| compound | symmetry | case | functional | result | measured |
|---|---|---|---|---|---|
| Ac₄O₅Te | P3̄m1, no. 164 | - | HSE06 | volume 21.3 Å³/atom | - |
| platinum monoboride (PtB) | P6₃/mmc, no. 194 | - | PBEsol | density 15.77 g/cm³; states at Fermi level 0.49 per eV per atom | density = 17.253 g/cm³ (X-ray) |
| YGe₂OBr₃ | P3̄m1, no. 164 | - | r2SCAN | formation energy -1.59 eV/atom | - |
| chromium vanadate (CrVO₄) | Cmmm, no. 65 | - | r2SCAN+U | largest atomic moment 2.22 μB; magnetisation 0.60 T; size of the spin polarisation at Fermi level 100 %; lead of parallel spins over the best other order 17 meV per magnetic atom | CrVO4 (Cmcm): ordered moment = 2.1 μB (powder, for Cr, 4.2 K, low-resolution neutron diffraction) |
| KNbSeBr₄ | C2, no. 5 | - | HSE06 | calculated least direct gap 2.52 eV | - |
| Cs3Be2I7 | P63 | - | r2SCAN+rVV10 | formation energy -1.22 eV/atom | - |
| Li₂HgPb | P4/mmm, no. 123 | - | r2SCAN+rVV10 | formation energy -0.34 eV/atom | - |
| ordered GeTe₀.₅Se₀.₅ | R3m, no. 160 | - | r2SCAN+rVV10, averaged at 300 K | mean hole mass 0.24 mₑ | - |
| MgS | P63mc | - | r2SCAN, of the electrons alone, at long wavelengths | refractive index 1.939; birefringence 0.011 | MgS (Fm-3m): refractive index = 2.268 (at 589 nm, 298 K) |
| pyrargyrite (silver thioantimonite) | R3c, no. 161 | - | HSE06 | calculated least direct gap 2.32 eV; calculated band gap with spin-orbit coupling 1.64 eV | optical gap = 1.93 eV (pyrargyrite, single crystal, 300 K, synthetic crystal, absorption edge) |
| inverse perovskite Ca₃TlN | - | - | PBE | net magnetic moment 0.00 μB/atom | - |
| Ca₂Ac₃Ni₂N₃ | Cmmm, no. 65 | - | r2SCAN | formation energy -0.79 eV/atom | - |
| Nb4NiSi | I422 | - | r2SCAN | net magnetic moment 0.00 μB/atom | - |
| Ca2PdSiC6 | P-6m2 | wavelength: 633, thickness: 10 | PBEsol | yellowness b* 27; chroma C* 27; share of sunlight that a flat surface absorbs 44 %; transmittance of daylight through a film 10 nm thick 61 %; width of the hyperbolic range of photon energy 0.80 eV; contrast of the reflectance between polarisations at 633 nm 41 points | - |
| TlTaOI₄ | C2, no. 5 | - | derived from perturbation theory for the dielectric response (r2SCAN) | largest principal refractive index 2.87; largest principal Born charge of Ta 8.44 e | - |
| PbMgS₂ | R3̄m, no. 166 | - | r2SCAN | formation energy -1.11 eV/atom | - |
| Zr₃CdC | Pm3̄m, no. 221 | - | r2SCAN | least plasma energy over polarisations 3.70 eV; share of sunlight that a flat surface absorbs 51 %; plasmonic quality −ε1/ε2 at 450 nm 0.18; reflectance at 450 nm 59 %; contrast of the reflectance between polarisations at 450 nm 0 points | - |
| α-lead(II) oxide | - | - | HSE06+D3 | net magnetic moment 0.00 μB/atom | - |
| CaGa₂P₂ | R3̄m, no. 166 | - | PBE | net magnetic moment 0.00 μB/atom | - |
| AcCdSb | P6₃/mmc, no. 194 | - | r2SCAN | formation energy -0.69 eV/atom | - |
| Rh2Pd4H | P-3m1 | - | r2SCAN | density 11.65 g/cm³; cohesive energy 4.19 eV/atom; states at Fermi level 1.143 per eV per atom | - |
| ordered Rb₀.₅K₀.₅TaO₃ | Cm, no. 8 | - | DD-r2SCANH with spin-orbit coupling | excess of the least direct gap over the band gap by DD-r2SCANH 0.35 eV | - |
| LiSc2Ir | Fm-3m | - | linear response in PBEsol | electron-phonon coupling λ 0.26 | - |
| BaNb₂Si₃O₁₂ | P2₁3, no. 198 | - | r2SCAN, of the electrons alone, at long wavelengths | refractive index 1.850; birefringence 0.000 | - |
| defect chalcopyrite zinc indium telluride | - | - | r2SCAN with spin-orbit coupling | band gap with spin-orbit coupling in r2SCAN 1.13 eV | band gap = 1.4 eV (roughly, a direct gap, at an unstated temperature, by optical absorption) |
| AcSnGe | Cmcm, no. 63 | - | the learned potential PET-MAD, at its own relaxed structure and not DFT's | volume in a learned potential, at its own relaxed structure 30.06 Å³ per atom; formation energy in a learned potential, at its own relaxed structures -0.610 eV per atom; energy above rivals in a learned potential, at its own relaxed structures 22 meV per atom | - |
| Sc2GeS | I41/amd | - | r2SCAN | resistivity at 300 K of a square wire 8 nm wide in r2SCAN 62.2 μΩ cm | - |
| LuNiCu₄ | F4̄3m, no. 216 | - | r2SCAN | formation energy -0.16 eV/atom | - |
| ZrSnO₃ | R3m, no. 160 | - | r2SCAN+rVV10 | formation energy -2.72 eV/atom | - |
| Ba₂EuS₆ | C2, no. 5 | - | r2SCAN | formation energy -1.60 eV/atom | - |
| Rb2CuAlSb2 | Pmmn | - | r2SCAN+rVV10 | volume 32.6 Å³/atom | - |
| Mg₂GaTaO₆ | R3, no. 146 | - | r2SCAN | hole mass in the heaviest direction 5.33 mₑ; holes' distance to the next band at their edge 0.17 eV; electrons' least distance to the next band, among the states near their edge 0.88 eV; holes' least distance to the next band, among the states near their edge 0.00 eV; distance from the electrons' edge to the other spin's 0.00 eV; distance from the holes' edge to the other spin's 0.00 eV | - |